Calculations on Ga2AlN2P (space group Imm2) with HSE06 yield a calculated band gap of 1.1 eV. With evGW@r²SCAN, we obtain for PtGe2O4 (space group P21/c) a calculated band gap of 1.8 eV. With r²SCAN, we obtain for U2Fe3Sn (space group P63/mmc) (remark: doubtful) a calculated band gap of 0.0 eV. With revM06, we obtain for ReSTe (space group F-43m) (+2% biaxial strain in the (111) plane) (remark: doubtful: the step to a band edge, which was taken from another method's bands, may not hold here) a calculated band gap of 1.5 eV. With PBEsol, we obtain for MnNi3Cu3 (space group I4mm) a calculated band gap of 0.0 eV. With MS-B86bl, we obtain for MgGeAl2In2S8 (space group Cm) a calculated band gap of 0.2 eV. With HSE06, we obtain for DyPdAl2 (space group Cmcm) a calculated band gap of 0.0 eV. Calculations on C14H24Sn2 (space group C2/m) with M05-2X yield a calculated band gap of 8.4 eV. Calculations on TaMoN (space group P4/nmm) (-2% uniaxial strain along [001]) with LDA yield a calculated band gap of 0.0 eV. With PBEsol, we obtain for LaCuGa3 (space group I4mm) (+2% [110] uniaxial strain) a calculated band gap of 0.0 eV. Experimentally, unstrained LaCuGa3 (I4mm) has a band gap of 0 eV (a metal, no gap). With HSE06+D3(BJ), we obtain for Mo2Pt2S5Te3 (space group P3m1) a calculated band gap of 0.0 eV. Calculations on RaSrSTe (space group R3m) with r²SCAN+rVV10 yield a calculated band gap of 2.0 eV.